PET-OMat-S (machine-learned potential) run on GaHgSSe, two-dimensional crystal finished: mean in-plane stiffness (2D Young's modulus) = 32.63 N/m
GFN1-xTB (tight binding) run on Ge5PbSi4 (#119) finished: minimum optical phonon frequency ω_min at the Γ point (imaginary modes negative) = 34.08 cm⁻¹
PBE+U run on K2Cr2MnO7 (P21) finished: largest local magnetic moment (spin contribution) = 4.530 μ_B
DFT (PBE) run on O4TaY (#115) (remark: without LO-TO splitting) finished: maximum zone-center phonon frequency (no LO-TO splitting) = 641 cm⁻¹; vs experiment: O4TaY (M fergusonite (monoclinic)): highest zone-centre phonon 825 cm⁻¹ (Raman-active modes only, Raman spectroscopy)
DFT (PBE) run on Al4BaGe4Zr (#10) finished: volume per atom = 22.2 Å3/atom
r2SCAN meta-GGA run on CsLaO6Zr2 (#38), uniaxial strain ε = -2% along [010] finished: electron band mass = 0.68 m₀
DFT-LDA run on O5SbTa (#107) (remark: doubtful: it includes the strain energy of another functional's geometry) finished: formation energy per atom = -2.17 eV/atom
MACE-MPA-0+D3(BJ) (machine-learned potential) run on wurtzite MgO (P63mc), -2.4% uniaxial strain along [1-100], other dimensions held finished: minimum optical phonon frequency ω_min at the Γ point (imaginary modes negative) = 170.9 cm⁻¹
MACE-MPA-0 (machine-learned potential) run on ordered In0.5Ga0.5N (#156), biaxially strained by -1.2% in the (0001) plane finished: volume per atom = 13.6 Å3/atom
DFT (PBE) run on NbTa5 (Cmmm) finished: density of states N(E) averaged over approximately EF ± 0.2 eV = 1.290 states/eV per atom
PET-OMAD-S (machine-learned potential) run on Cs2Sr2Cl3I3 (P-4m2) finished: formation energy per atom = -2.00 eV/atom
PET-OMAD-S (machine-learned potential) run on GeTi (#221) finished: volume per atom = 15.7 Å3/atom
PET-OMat-S (machine-learned potential) run on AlBi2FeO6 (#146) (remark: without LO-TO splitting) finished: maximum zone-center phonon frequency (no LO-TO splitting) = 665 cm⁻¹
DFT-LDA run on ZrSnS4, sheet, +2% uniaxial strain in its plane, at right angles to a shortest lattice vector, other dimensions held finished: ionization potential (IP) = 6.64 eV
MACE-MPA-0 (machine-learned potential) run on α-CW2 (#164) finished: volume per atom = 12.6 Å3/atom
DFT (PBE) run on Cd2Fe2InNd12 (#139) finished: a-axis length = 9.821 Å, unit-cell parameter c = 10.56 Å
r2SCAN meta-GGA run on AlAs2Ga2Sb (#8) finished: hole effective mass (harmonic mean over directions) = 0.129 m₀
DFT (PBEsol) run on Ni2In-type Rb2S finished: volume per atom = 31.6 Å3/atom; vs experiment: Rb2S (Fm-3m): volume 37.31 Å³/atom (diffraction)
r2SCAN meta-GGA run on MgSiN2 (R3m), on the lattice of MgGeN2 (remark: without LO-TO splitting) finished: maximum zone-center phonon frequency (no LO-TO splitting) = 1001 cm⁻¹; vs experiment: unstrained MgSiN2 (wurtzite-derived orthorhombic, Pna21): highest zone-centre phonon 1026 cm⁻¹ (powder, Raman)
revPBE run on C7PbSi6 (#160) finished: calculated energy band gap = 0.00 eV
DFT (PBE) run on Fe3Ni2 (#123) finished: volume per atom = 11.4 Å3/atom
DFT (PBEsol) run on Li2BiNbO6 (P4/m) finished: B0 = 133 GPa
DFT (PBEsol) run on alpha-Zr finished: B0 = 99 GPa; vs experiment: bulk modulus 95.3 GPa (polycrystal, ultrasonic interferometry)
DFT (PBEsol) run on MoSn2 (#139) (remark: without LO-TO splitting) finished: maximum zone-center phonon frequency (no LO-TO splitting) = 217 cm⁻¹